Relaxed structures from a DFT study of F on S's site in CdS (F-43m)

They can include metastable forms and reference structures, such as a clean host or a free molecule. Learned potentials proposed many of the starting structures, and made any amorphous part.

A periodic cell (Cd27FS26, charge +1), relaxed in r2SCAN with forces of up to 0.10 eV/Å left:
54
Lattice="-8.8163 0 8.8163 0 8.8163 8.8163 -8.8163 8.8163 0" pbc="T T T"
Cd -5.877 2.946 2.936
Cd -0.047 2.987 2.986
S -4.402 4.405 4.411
S -7.354 7.372 4.378
S -10.261 10.266 4.388
Cd -11.753 5.885 5.876
Cd -5.88 5.889 5.871
Cd -8.807 8.823 5.899
Cd -11.754 11.752 5.879
Cd -5.874 11.755 5.894
S -10.283 7.341 7.345
S -4.404 7.341 7.349
S -10.285 13.222 7.345
S -7.355 4.381 7.368
S -13.243 10.266 7.369
S -7.343 10.286 7.35
Cd -5.838 2.972 8.778
Cd -8.809 5.904 8.817
Cd -17.62 8.822 8.823
Cd -11.729 8.823 8.82
Cd -5.877 8.825 8.815
Cd -8.814 11.763 8.816
Cd -2.954 11.755 8.813
Cd -11.747 14.705 8.823
Cd -5.876 14.678 8.816
S -10.263 4.384 10.271
S -7.342 7.347 10.286
S -13.25 7.372 10.273
F -16.155 10.219 10.272
S -10.28 10.286 10.286
S -4.409 10.284 10.284
S -13.243 13.197 10.297
S -7.344 13.219 10.286
S -10.252 16.19 10.296
Cd -11.76 5.89 11.748
Cd -5.878 5.902 11.749
Cd -14.698 8.82 11.746
Cd -2.959 8.823 11.747
Cd -8.814 8.824 11.752
Cd -11.736 11.756 11.755
Cd -8.814 14.68 11.753
S -10.282 7.341 13.224
S -13.251 10.288 13.194
S -7.344 10.284 13.22
S -16.147 13.2 13.206
S -10.286 13.222 13.227
S -13.219 16.156 13.224
Cd -11.754 8.824 14.693
Cd -5.88 8.823 14.668
Cd -8.816 11.756 14.675
Cd -17.624 14.706 14.701
S -10.253 10.288 16.193
S -13.217 13.221 16.159
S -16.147 16.188 16.193

A periodic cell (Cd27FS26, atomic moments summing to 0.5 μB), relaxed in r2SCAN with forces of up to 0.15 eV/Å left:
54
Lattice="-8.8163 0 8.8163 0 8.8163 8.8163 -8.8163 8.8163 0" pbc="T T T"
Cd -5.869 2.946 2.933
Cd -0.008 2.953 2.943
S -4.408 4.405 4.41
S -7.334 7.366 4.364
S -10.279 10.278 4.402
Cd -8.797 2.934 5.869
Cd -2.967 2.932 5.898
Cd -5.894 5.882 5.878
Cd -8.798 8.82 5.865
S -10.262 7.323 7.328
S -4.407 7.339 7.347
S -7.343 10.283 7.341
S -10.292 13.225 7.341
S -7.324 4.353 7.376
S -13.254 10.268 7.372
Cd -8.795 5.867 8.806
Cd -11.739 8.805 8.792
Cd -5.881 8.821 8.813
Cd -8.822 11.764 8.803
Cd -11.758 14.698 8.836
Cd -17.552 8.876 8.873
Cd -14.768 11.651 8.894
F -15.976 10.055 10.098
S -10.283 4.401 10.279
S -7.341 7.332 10.282
S -13.251 7.364 10.264
S -10.28 10.268 10.268
S -4.402 10.276 10.279
S -13.252 13.17 10.268
S -7.336 13.21 10.271
S -10.243 16.184 10.274
Cd -11.784 5.908 11.747
Cd -5.868 5.869 11.736
Cd -8.814 8.817 11.744
Cd -2.928 8.819 11.736
Cd -14.75 8.876 11.67
Cd -11.747 11.751 11.737
Cd -8.806 14.69 11.74
S -10.283 7.339 13.222
S -13.244 10.268 13.181
S -7.332 10.269 13.211
S -16.159 13.219 13.221
S -10.264 13.197 13.206
S -13.202 16.139 13.203
Cd -11.757 8.828 14.69
Cd -5.857 8.807 14.666
Cd -14.688 11.746 14.677
Cd -17.621 14.731 14.725
Cd -11.737 14.681 14.674
S -13.202 13.195 16.145
S -10.243 10.266 16.181
S -16.138 16.189 16.191
Cd -11.74 11.74 17.625
Cd -14.678 14.672 17.61
